compound	symmetry	case	functional	remark	top zone-centre optical mode [cm⁻¹]	lab value
rhombohedral InAl4P4Sb	No. 160	+3% uniaxial strain along [11-20], other dimensions held	PET-OMat-S (machine-learned potential)	without LO-TO splitting	431	-
triclinic AlPOSe3	No. 1	-	MACE-MPA-0+D3(BJ) (machine-learned potential)	without LO-TO splitting	909	-
kesterite Cu2ZnGeTe4	-	-1.5% biaxial strain in the (001) plane, other dimensions held	DFT-PBEsol	without LO-TO splitting	221	-
orthorhombic TiRu2PtAl2	No. 65	-	optPBE-vdW	without LO-TO splitting	332	-
Ni4NbWAl6	C2/m	-	DFT-r2SCAN	without LO-TO splitting	443	-
tetragonal Mg2PbSiP4	No. 82	-	rVV10	without LO-TO splitting	435	-
rhombohedral ZnPbF6	No. 148	-	DFT-r2SCAN	without LO-TO splitting	518	-
cubic HfPtSi	No. 216	-	DFT-r2SCAN	without LO-TO splitting	262	-
tetragonal TiZn2Si	No. 123	+1% biaxial strain in the (001) plane	DFT-HSE06	without LO-TO splitting	317	-
tetragonal La2PdZnAs2O2	No. 115	-	DFT-r2SCAN	without LO-TO splitting	419	-
monoclinic SO2	No. 15	-	rVV10	without LO-TO splitting	854	SO2 (Aea2): highest zone-centre phonon 1322 cm⁻¹ (infrared absorption)
rhombohedral BaPdSi2	No. 166	-	PET-OMAD-S (machine-learned potential)	without LO-TO splitting	290	-
tetragonal Fe2Co3Mn	No. 99	-	DFT-r2SCAN	without LO-TO splitting	296	-
W2GaP	P4mm	on the lattice of W2SiP	DFT-HSE06	without LO-TO splitting	341	-
hexagonal La2Pd2SiAs	No. 187	at 2 GPa	DFT-PBEsol	without LO-TO splitting	300	-
trigonal NaMgAu2In2	No. 164	-	DFT-HSE06	without LO-TO splitting	231	-
orthorhombic Co4GaAlSn2	No. 47	-	DFT-r2SCAN	without LO-TO splitting	301	-
spinel Mg2GeO4	-	-	PET-OMAD-S (machine-learned potential)	without LO-TO splitting	747	highest zone-centre phonon 777 cm⁻¹ (powder, Raman)
Sc2NiSb	Amm2	-	DFT-PBEsol	without LO-TO splitting	246	-
cubic MnFe3	No. 221	-	DFT-r2SCAN	without LO-TO splitting	312	-
rhombohedral RaAl2H6	No. 160	-	DFT-PBEsol	without LO-TO splitting	1699	-
Zr2SiGeO8	I-4m2	-	DFT-HSE06	without LO-TO splitting	982	-
trigonal VWSe2Te2	No. 156	on the lattice of TaWSe2Te2	rVV10	without LO-TO splitting	300	-
high-temperature Ru2Ge3	-	-	DFT-r2SCAN	without LO-TO splitting	323	-
tetragonal LiTi2As3	No. 115	-	DFT-PBEsol	without LO-TO splitting	439	-
rhombohedral Lu4Al3N7	No. 160	-	DFT-PBEsol	without LO-TO splitting	686	-
monoclinic Pb2Ti3O8	No. 12	+1.5% biaxial strain in the (010) plane	DFT-r2SCAN	without LO-TO splitting	678	-
Ta5Hg	P4/mmm	on the lattice of Zr5Hg	DFT-PBEsol	without LO-TO splitting	177	-
monoclinic Ga4SiO8	No. 12	+1.5% biaxial strain in the (001) plane	DFT-r2SCAN	without LO-TO splitting	867	-
CrB4	Immm	+0.8% biaxial strain in the (001) plane	DFT-HSE06	without LO-TO splitting	993	-
triclinic Zn2Hg2SeS3	No. 1	on the lattice of Zn2Cd2SeS3	SevenNet-0 (machine-learned potential)	without LO-TO splitting	302	-
beta-Sn	No. 141	-3.6% uniaxial strain along [100]	optB86b-vdW	without LO-TO splitting	129	unstrained Sn (β-Sn, I41/amd): highest zone-centre phonon 132.5 cm⁻¹ (Γ5 mode, neutron scattering)